r²SCAN+SOC run on HfTi2C3 (I4/mmm), (110) surface, 13.3 Å film (remark: doubtful: it includes the strain energy of another functional's geometry) finished: surface energy per unit area = 1.7 J/m2
SOGGA run on rhombohedral RuScSr2O6 (R-3) (remark: not the ground state; doubtful: the moment doesn't fit the electron count, so bands are partly filled on this k-mesh) finished: highest spin moment of any atom = 1.849 μB [measured: RuScSr2O6 (P21/c): ordered moment = 1.97 μB (for Ru, 3 K, neutron powder diffraction)]
HSE06 run on tetragonal NbTl2CsTe4 (I-42m), (100) face, d_slab = 12.3 Å finished: average nearest-neighbor distance ⟨dNN⟩ = 2.928 Å, extent of the slab's atomic coordinates along the surface normal = 11.30 Å, smallest interatomic separation = 2.582 Å
rVV10 run on rhombohedral Sn2Te3 (R-3m), Se(Te) (3-fold site), sublattice concentration 1/21 finished: ΔE_sub = -0.2 eV
HISS+SOC run on monoclinic ZnHgBe2Se4 (Cm) finished: theoretical bandgap energy = 2.3 eV
LDA run on orthorhombic Ga6PAs4Sb (Pmm2), Si(As) (site 3 of 4), sublattice concentration 1/8 finished: theoretical energy separation between the highest filled and lowest empty states = 0.000 eV
PBEsol run on hexagonal AlCoTi (P6_3/mmc), (10-10) face, d_slab = 3.6 Å finished: surface energy per unit area = 2.3 J/m2
PBEsol+SOC run on tetragonal AgNiPt4 (P4/mmm), (110) face, d_slab = 5.8 Å (remark: doubtful) finished: surface energy per unit area = 2.1 J/m2